DFT results

According to PBEsol, Sr2CoN [I4/mcm] has a shear elastic modulus of 29 GPa and a tensile modulus of 75 GPa.
According to r2SCAN, CuCd2AuS4 [Cmmm] has a ΔE<sub>f</sub> of -0.41 eV atom⁻¹.
According to r2SCAN, the (10-10) surface of Ti<sub>2</sub>MoFe<sub>6</sub> intermetallic [P-62m] has a specific surface energy of 2.59 J/m^2.
At the r²SCAN+rVV10 level, HfSnMoTe<sub>6</sub> (hafnium tin molybdenum telluride) [P3] shows a cell volume per atom of 30.2 Å³/atom.
According to r²SCAN+rVV10, TiAl<sub>2</sub>Mn<sub>5</sub>K<sub>3</sub>O<sub>16</sub> [P-1] has a cell volume per atom of 12.0 Å³/atom.
According to r²SCAN+rVV10, Cu<sub>2</sub>P<sub>2</sub>O<sub>7</sub> [P-1] has a cell volume per atom of 10.8 Å³/atom. Measurements on Cu2P2O7 (C2/m) find a volume of 10.91 Å³/atom (diffraction).
According to PBEsol+DMFT at 600 K, scheelite-type CrHoO<sub>4</sub> (double counting: following, kelvin: 600) (remark: 4f levels left out) has a magnetic-ion contribution to the states at the poorer edge of that gap of 0.00 %.
At the r²SCAN+U level, ZrV<sub>2</sub>O<sub>6</sub> (zirconium vanadium oxide) [P2<sub>1</sub>/c] shows a cell volume per atom of 10.3 Å³/atom.
At the r2SCAN level, Yb<sub>2</sub>MoN<sub>4</sub> (ytterbium molybdenum nitride) [P2<sub>1</sub>/c] shows a ρ of 8.75 g/cm3, an energy above the lowest-energy combination of other phases of 21 meV atom⁻¹ and a cohesive energy E<sub>c</sub> of 5.22 eV atom⁻¹.
At the r2SCAN level, bct5 Si (ISPIN = 1) shows a cell volume per atom of 17.5 Å³/atom. Measurements on Si (Fd-3m) find a volume of 20.02 Å³/atom (diffraction).
According to r2SCAN, the (013) surface of CuMn2Cr2VS8 [Imm2] has a specific surface energy of 0.57 J/m^2.
According to r2SCAN, the (10-17) surface of Be<sub>4</sub>CaSiP<sub>2</sub> [R-3m] has a specific surface energy of 0.77 J/m^2.
According to r2SCAN, Cu<sub>2</sub>Ga<sub>2</sub>O<sub>5</sub> (copper gallium oxide) [P-1] has a ρ of 6.12 g/cm3, an energy above the lowest-energy combination of other phases of 34 meV atom⁻¹ and a cohesive energy E<sub>c</sub> of 4.54 eV atom⁻¹.
According to HSE06, Mn<sub>4</sub>BaAs<sub>2</sub>Te<sub>2</sub> [I4/mmm] has a calculated minimum direct band gap of 1.31 eV and a calculated electronic band gap E<sub>g</sub> with SOC included of 1.21 eV.
At the r2SCAN level, FeNiAl<sub>2</sub> intermetallic [Fm-3m] shows a shear elastic modulus of 106 GPa and a tensile modulus of 257 GPa.
At the r2SCAN level, CoRhO<sub>3</sub> (cobalt rhodium oxide) [R3c] shows a ρ of 7.33 g/cm3, an energy above the lowest-energy combination of other phases of 47 meV atom⁻¹ and a cohesive energy E<sub>c</sub> of 4.79 eV atom⁻¹.